| formula | symmetry | case | measured | theory | average volume per atom [Å3/atom] |
|---|---|---|---|---|---|
| SnGe3Si12 | R3m | - | - | r2SCAN | 21.4 |
| SbZn3 | No. 221 | - | - | r2SCAN+rVV10 | 18.0 |
| Cu6GaPb | No. 25 | - | - | PET-OMat-S (machine-learned potential) | 14.2 |
| LaBiGa2O6 | No. 123 | at 12 GPa | - | PBE | 11.2 |
| Cu3In5 | No. 6 | -0.5% biaxial strain in the (001) plane | - | PBEsol | 19.6 |
| Co3GeSnS2 | No. 166 | spins ferromagnetic | - | PBEsol | 14.0 |
| MnVO4 | Cmmm | - | - | PET-OMat-S (machine-learned potential) | 10.0 |
| palladium diselenide | No. 194 | - | PdSe2 (Pbca): volume 21.20 Å³/atom (diffraction) | rev-vdW-DF2 | 20.6 |
| MnFeGe2 | P6/mmm | -0.5% biaxial strain in the (0001) plane | - | PET-OMat-S (machine-learned potential) | 14.6 |
| spinel silicon nitride | - | at 4.5 GPa | Si3N4 (P63/m) at ambient pressure: volume 10.42 Å³/atom (diffraction) | GFN1-xTB (tight binding) | 8.9 |
| Fe7Co3Pd3Ni | P4mm | - | - | PBE | 12.5 |
| NbP | I41md | -2% biaxial strain in the (001) plane | - | r2SCAN | 15.6 |